First-principles data

## tetragonal Zn₃SSe₂ in I4̄m2, #119, -1% [001] uniaxial strain
DFT-PBEsol results
average volume per atom: 21 Å^3/atom

## Hf3Si3N8 in R3
TPSS results
direction-averaged hole mass mh (harmonic mean): 1.583 m0

## ZrTi3Si2Ge2 in Pmmm
DFT-PBEsol results
ΔEf: -0.6 eV per atom

## MoO3 in Cmcm, +2% biaxial strain in the (010) plane
rev-vdW-DF2 results
E_strained − E_unstrained: 12.34 meV atom⁻¹
half-trace of the in-plane stress tensor (compression negative): 7.914 GPa

## orthorhombic Ba₂OFCl in Cmme, #67
MS2 results
calculated minimum vertical band gap: 3.497 eV

## GeSb2S4, sheet, on the lattice of GeSb2Se4
rev-vdW-DF2 results
mean nearest-neighbor separation: 2.689 Å
separation of the outermost nuclei along the surface normal: 9.655 Å
average S-site bond length (first coordination sphere): 2.757 Å

## cubic Hg₄Te₃Se in P4̄3m, #215
Stillinger-Weber (force field) results
average volume per atom: 32 Å^3/atom

## hexagonal VN (vanadium nitride) in P6₃mc, #186, in the AlN lattice
PET-MAD-S 1.6 (machine-learned potential) results
C11: 262.6 GPa
C12: 223.2 GPa
C13: 289.5 GPa
C33: 194.6 GPa
C44: 13.80 GPa

## tetragonal Hf₂SrBaO₆ in P4/mmm, #123
PBE0@PBE results
calculated band-gap energy: 6.2 eV

## rhombohedral Sn₃Ge₄Se₄Te₃ in R3m, #160, ε_biax = +1.6% in the (0001) plane
DFT-PBEsol results
calculated minimum vertical band gap: 0.193 eV

## orthorhombic IrRu₅NbTa in Pmm2, #25
PET-OMat-S (machine-learned potential) results
remark: without LO-TO splitting
ω_max(Γ): 192 cm^-1

## wurtz-stannite GaCd₂AgS₄
HSE06@PBE results
calculated minimum vertical band gap: 2.178 eV
measured: band gap = 2.15 eV (300 K)